Simulation summary

InKTe2 in I4/mcm, no. 140
functional: PET-OMat-S+D3(BJ) (machine-learned potential)
average volume per atom: 33.5 Å³ per atom
measured: volume 33.53 Å³/atom (diffraction)

Ba2CoCuO6 in P-3m1
functional: AM05
remark: doubtful: it includes the strain energy of another functional's geometry
formation enthalpy: -1.67 eV atom⁻¹

FeB-type hafnium monosilicide(1 0 0) surface in Pnma, no. 62, 13.7 Å film
functional: rVV10
work function Φ: 3.21 eV

InB2P3 in Imm2
functional: PBEsol+D3(BJ)
remark: doubtful: it includes the strain energy of another functional's geometry
formation enthalpy: -0.11 eV atom⁻¹